DFT results

ZnGeN2 (space group R3m, No. 160); r²SCAN; formation energy -0.13 eV per atom
Ba2SnGeF8 (space group P4mm, No. 99); rVV10; effective mass of electrons 0.67 m_e
W2TeO9 (space group Cmmm, No. 65), applied [001]–[010] shear of +1.5%; PBE0@PBE; calculated direct band gap 3.676 eV
Ta3Te2Se (space group P-6m2, No. 187); GGA-PBEsol; D_calc 12.70 g/cm^3; average nearest-neighbour interatomic distance 2.743 Å; lattice parameter a 3.292 Å; lattice parameter c 12.21 Å; mean first-shell distance at the Ta site 2.743 Å
KLiNb2O6 (space group R32, No. 155); GGA-PBEsol; hole eff. mass (directional harmonic avg.) 1.965 m_e
BCT-ZnO, +1% strain applied along the [001] axis; SevenNet-l3i5 (machine-learned potential) (remark: without LO-TO splitting); maximum zone-center phonon frequency (no LO-TO splitting) 536 cm⁻¹; vs lab value: ZnO (P63mc): highest zone-centre phonon 552 cm⁻¹ (the silent B1 mode, at 10 K, by inelastic neutron scattering, on a single crystal)
Mg4CGe (space group P4/mmm, No. 123); GGA-PBEsol; lowest optical-branch frequency at the BZ center (negative for an imaginary mode) 102.9 cm⁻¹
ordered WGe0.5Si1.5 (space group Cmmm, No. 65), -1% strain applied along the [100] axis; GGA-PBEsol; calculated energy gap 0.00 eV
ordered AgCl0.5Br0.5 (space group R-3m, No. 166); LDA; G_Hill 10.62 GPa; modulus of elasticity (Hill average) 30.25 GPa; single-crystal elastic constant C11 81.01 GPa; single-crystal elastic constant C12 57.52 GPa; single-crystal elastic constant C13 61.54 GPa
anti-NiAs-type NbN; GGA-PBE; density of states within about 0.2 eV of the Fermi energy 0.196 states/eV per atom; avg. Fermi velocity vF 4.844 10⁵ m/s
FeIrNi2 (space group Pmm2, No. 25), under an applied pressure of 12 GPa; r²SCAN; net magnetization 1.25 μ_B/atom
wurtzite MgO (space group P63mc); GGA-PBEsol; single-crystal elastic constant C13 99.88 GPa; single-crystal elastic constant C33 105.0 GPa; single-crystal elastic constant C44 61.56 GPa; Poisson's ratio (Voigt–Reuss–Hill average) 0.339; polycrystalline longitudinal sound velocity 7.715 km/s; transverse wave speed cT in a polycrystalline solid 3.811 km/s; vs lab value: MgO (Fm-3m): Poisson's ratio 0.18 (295 K, Voigt-Reuss-Hill average of measured elastic constants), longitudinal speed of sound 9.65 km/s (295 K, Voigt-Reuss-Hill average of measured elastic constants); MgO (rock salt, Fm-3m): transverse speed of sound 6.046 km/s (298 K, Hill average from single-crystal constants, ultrasonic pulse)